Computed values

Compound  Space group  Case  Functional  Remark  Result  experimental value
Bi2ZnB2O7  Pba2  -  DFT (PBEsol)  -  static dielectric constant ε_0 20.4  static permittivity 36.8 (orthorhombic, single crystal, 298 K, component eps11, constant stress)
beta-lead difluoride  -  -  DFT (PBE)  -  longitudinal sound speed 3.58 km s⁻¹; transverse sound velocity v_t 1.73 km s⁻¹; Θ_D 221 K  longitudinal speed of sound 3.431 km/s (fluorite, 300 K, Hill average of single-crystal elastic constants, ultrasonic pulse), transverse speed of sound 1.7 km/s (fluorite, 298 K, Hill average of single-crystal elastic constants, resonance), Debye temperature 219 K (cubic)
diopside (calcium magnesium disilicate)  -  -  HSEsol  -  a-axis lattice constant 9.704 Å; lattice parameter b 8.847 Å; c-axis lattice parameter 5.227 Å; lattice parameter β 106.00 deg  a = 9.752, b = 8.926, c = 5.248 Å (powder XRD, on the paper's own axes)
thulium nickel borocarbide (TmNi2B2C)  I4/mmm  -  vdW-DF2  4f moments left out  total magnetic moment per atom 0.00 Bohr magnetons per atom  -
diamond (carbon)  -  r2SCAN-D4 optimized structure  DFT (r2SCAN)  of the electrons alone, at long wavelengths  refractive index 2.40; linear birefringence 0.000  refractive index 2.41 (diamond, at 600 nm); C (graphite, P63/mmc): size of the birefringence 0.5 (single crystal)
neodymium hexaboride (NdB6)  Pm-3m  -  revPBE+D3  -  average volume per atom 9.8 Å^3/atom  volume 10.05 Å³/atom (diffraction)
Eu2ZnGe2OS6  P-421m  -  DFT (PBEsol)  -  formation energy per atom -1.27 eV atom⁻¹  -
K3Ta2AsSe11  Cc  structure relaxed with r2SCAN+rVV10  PBE0  -  computed band gap 2.63 eV  -